Calculated properties

## RbTlS [P3m1, #156], N$_\text{S}$, site fraction 1/9
r²SCAN results
remark: doubtful
substitution energy: 4.4 eV

## stannite CCdTS, Si$_\text{Sn}$, site fraction 1/4
SevenNet-l3i5+D3(BJ) (machine-learned potential) results
substitution energy: -0.7 eV

## Cd$_5$Zn$_3$Se$_8$ [Cm, #8], neutral Cd$_\text{Zn}$ (site 1 of 3), supercell size: 32 atoms, reference: pure elements
BEEF-vdW results
remark: doubtful: it includes the strain energy of another functional's geometry
energy of formation: 0.3 eV

## TiZr$_2$TaSe$_8$ [C2/m, #12], As$_\text{Se}$ (site 1 of 4), site fraction 1/16
optB88-vdW results
DOS within ~0.4 eV of E$_F$: 0.359 states/eV per atom

## BaAuSbTe3 [P21/m], (010) surface, 11.1 Å film
r²SCAN results
EA: 3.6 eV

## CuZn15 [P-6m2]
r²SCAN results
remark: doubtful
DOS within ~0.4 eV of E$_F$: 0.166 states/eV per atom

## D019 MoIr$_3$, Cu$_\text{Ir}$, site fraction 1/18
N12 results
DOS within ~0.4 eV of E$_F$: 0.688 states/eV per atom

## InSnSb [R3m, #160], (11$\bar{2}$0) surface, film thickness 8.5 Å
r²SCAN results
surface energy: 0.4 J/m2

## Hg$_2$Zn$_2$S$_3$Se [Cm, #8], (010) surface, film thickness 6.0 Å
GGA-PBEsol results
valence band maximum below the vacuum level: 5.9 eV

## RhPdCuIn [F$\bar{4}$3m, #216], Ag$_\text{Rh}$, site fraction 1/8
GGA-PBEsol results
DOS within ~0.4 eV of E$_F$: 0.324 states/eV per atom

## PtPd$_5$Cu$_6$ [Cmmm, #65], (010) surface, film thickness 18.9 Å
HSEsol results
remark: doubtful
DOS within ~0.2 eV of E$_F$: 0.352 states/eV per atom

## HfTa$_2$Nb$_2$ [R$\bar{3}$m, #166], (0001) surface, film thickness 9.5 Å
r²SCAN results
mean NN distance: 2.759 Å
geometric slab thickness excluding atomic radii: 7.883 Å
shortest interatomic distance: 2.625 Å

## CeAl [Cmcm], (110) surface, 20.2 Å film
GGA-PBEsol results
DOS within ~0.2 eV of E$_F$: 2.809 states/eV per atom
spin polarisation near the Fermi level: 52.65 %
largest local spin magnetic moment μ$_{spin}$: 0.931 μB

## Ba$_8$Bi$_5$Te [I$\bar{4}$, #82], neutral Te$_\text{Bi}$ (site 2 of 2), periodic cell with 28 atoms
optB88-vdW results
remark: doubtful: the average over energy may be far from the value at the Fermi level itself, and can even change the other way
DOS within ~0.4 eV of E$_F$: 0.534 states/eV per atom

## TaW$_3$Se$_5$Te$_3$ [P3m1, #156], P$_\text{Se}$ (site 1 of 5), site fraction 1/15
HSE results
DOS within ~0.4 eV of E$_F$: 0.247 states/eV per atom

## Mg$_2$Cd$_3$S$_5$ [Imm2, #44], (010) surface, film thickness 10.2 Å
r²SCAN results
calculated band gap E$_g$: 2.4 eV

## MnP-type platinum monosilicide
r2SCAN+SOC results
remark: doubtful: it includes the strain energy of another functional's geometry
formation energy: -0.7 eV per atom
experiment: formation enthalpy -120 kJ/mol (298.15 K)

## Ru$_2$CoAl$_3$ [P$\bar{3}$m1, #164]
GGA-PBEsol results
DOS within ~0.2 eV of E$_F$: 0.727 states/eV per atom

## AuInSb [F$\bar{4}$3m, #216], neutral V$_\text{Sb}$, supercell size: 48 atoms, reference: pure elements
GGA-PBEsol results
remark: doubtful
energy of formation: -0.2 eV

## Nb$_5$W$_2$ [I4/mmm, #139], (100) surface, film thickness 8.0 Å
HISS results
remark: doubtful: it includes the strain energy of another functional's geometry
surface energy: 3.1 J/m2

## double perovskite Sr$_2$YSbO$_6$
r2SCAN+D3(BJ) results
calculated largest gap near E$_F$: 4.884 eV
calculated HOMO-LUMO gap: 4.884 eV

## Rb2AgTaS4 [Fddd]
HSEsol results
calculated min. direct gap: 3.501 eV

## Y$_2$Pt$_4$NiGa$_3$ [C222, #21], Au$_\text{Pt}$ (site 2 of 3), site fraction 1/12
PET-OMat-S (machine-learned potential) results
substitution energy: 1.0 eV

## Ba$_4$Hf$_3$O$_{10}$ [I4/mmm, #139], Sr$_\text{Ba}$ (9-fold site), site fraction 1/8
r2SCANh results
calculated largest gap near E$_F$: 5.020 eV
calculated HOMO-LUMO gap: 5.020 eV